Simulation summary

r2SCAN gives Zr2W3B3 (Cmcm) a mass density of 12.14 g/cm3, an energy above the convex hull of competing phases of 79 meV per atom, an E<sub>coh</sub> of 7.28 eV atom⁻¹ and a DOS at the Fermi level of 0.23 per eV per atom. r2SCAN gives a (001) slab of Co<sub>3</sub>Fe (Immm) (alternative slab cut) a surface energy per unit area of 2.55 J m⁻². r2SCAN gives Pd<sub>3</sub>Sc<sub>7</sub>H<sub>8</sub> (P6<sub>3</sub>mc) a mass density of 4.74 g/cm3, an energy above the convex hull of competing phases of 195 meV per atom, an E<sub>coh</sub> of 3.90 eV atom⁻¹ and a DOS at the Fermi level of 0.27 per eV per atom. r2SCAN gives PtSiO<sub>4</sub> (I4<sub>1</sub>/a) a magnetization M of 0.00 μ_B/atom. r²SCAN+U+rVV10 gives CuSiO<sub>3</sub> (Pmma) a bulk modulus of 64 GPa. r2SCAN predicts that Mn<sub>2</sub>Ca<sub>2</sub>LiP<sub>3</sub> (P6<sub>3</sub>/mmc) has a maximum atomic magnetic moment μ<sub>max</sub> of 3.78 Bohr magnetons, a saturation magnetization of 0.00 T and an energy gain of the FM state over the most stable alternative spin configuration of -408 meV per magnetic atom. r2SCAN predicts that TiCu<sub>2</sub>O<sub>4</sub> (Imma) has a maximum atomic magnetic moment μ<sub>max</sub> of 0.81 Bohr magnetons, a saturation magnetization of 0.32 T, a magnitude of the spin polarisation of the Fermi-level density of states of 100 % and an energy gain of the FM state over the most stable alternative spin configuration of 15 meV per magnetic atom. r²SCAN+rVV10 predicts that Mn<sub>7</sub>MoAs<sub>6</sub> (Cm) has a mass density of 6.69 g/cm3, an E<sub>coh</sub> of 3.86 eV atom⁻¹ and a DOS at the Fermi level of 0.40 per eV per atom. r²SCAN+DMFT at 600 K gives Mo<sub>2</sub>Nb<sub>2</sub>Ba<sub>3</sub>O<sub>12</sub> (I-42d) (double counting: following, bands: r2scan, kelvin: 600) a magnetic-ion share of the DMFT DOS at the gap edge where that share is smaller (0 if gapless or if a wide band sets the gap) of 0.00 %. r²SCAN+rVV10 gives NaAlTe2 (I-42d) a formation energy of -0.80 eV atom⁻¹. r2SCAN predicts that Y<sub>5</sub>Si<sub>2</sub> (C2/m) has a cell volume per atom of 27.2 Å^3/atom. SCAN predicts that VO<sub>2</sub>F (P1) has a mass density of 3.66 g/cm3. r2SCAN gives Nb<sub>2</sub>OsK<sub>3</sub>O<sub>9</sub> (P-3m1) a bulk modulus of 200 GPa. r2SCAN predicts that Ca<sub>3</sub>O<sub>2</sub> (P4/nmm) has a formation energy of -2.54 eV atom⁻¹. r2SCAN predicts that CuMn2S3 (Ibam) has a magnetization M of 0.00 μ_B/atom. Experimentally, FeCsO2 (Pbca) has an ordered moment of 3.9 μB (for Fe, neutron powder diffraction). HSE06 predicts that FeCsO<sub>2</sub> (Pnma) has a maximum atomic magnetic moment μ<sub>max</sub> of 3.71 Bohr magnetons, a saturation magnetization of 0.00 T and an energy gain of the FM state over the most stable alternative spin configuration of -347 meV per magnetic atom. r2SCAN gives a (130) slab of Mn<sub>4</sub>ThC<sub>4</sub> (I4/m) a vacuum work function of 3.44 eV. r2SCAN predicts that Zn<sub>5</sub>AgC<sub>3</sub> (P-1) has a mass density of 6.46 g/cm3, an energy above the convex hull of competing phases of 32 meV per atom, an E<sub>coh</sub> of 3.66 eV atom⁻¹ and a DOS at the Fermi level of 0.13 per eV per atom. r2SCAN predicts that Sc<sub>4</sub>CS<sub>3</sub> (Pnnm) has a mass density of 3.59 g/cm3, an energy above the convex hull of competing phases of 7 meV per atom and a DOS at the Fermi level of 0.42 per eV per atom. r²SCAN+rVV10 predicts that SbBSeS<sub>3</sub> (P2<sub>1</sub>/c) has a calculated minimum vertical gap between the valence and conduction bands of 1.48 eV. r²SCAN+U gives Ni<sub>2</sub>BaCl<sub>6</sub> (P2<sub>1</sub>/c) a mass density of 3.49 g/cm3 and an energy above the convex hull of competing phases of 31 meV per atom. r²SCAN+rVV10 predicts that Ru<sub>3</sub>S<sub>5</sub>F<sub>2</sub> (P2<sub>1</sub>/c) has a mass density of 5.64 g/cm3, an energy above the convex hull of competing phases of 75 meV per atom, an E<sub>coh</sub> of 4.69 eV atom⁻¹ and a DOS at the Fermi level of 0.15 per eV per atom. r²SCAN+rVV10 predicts that ScFeGeSe<sub>5</sub> (Cmc2<sub>1</sub>) has a cell volume per atom of 25.0 Å^3/atom. r²SCAN+rVV10 gives Ir<sub>2</sub>CrO<sub>7</sub> (P4/nmm) (remark: the magnetic order is undecided) a maximum atomic magnetic moment μ<sub>max</sub> of 0.79 Bohr magnetons, a saturation magnetization of 0.00 T and a magnitude of the spin polarisation of the Fermi-level density of states of 0.00 %.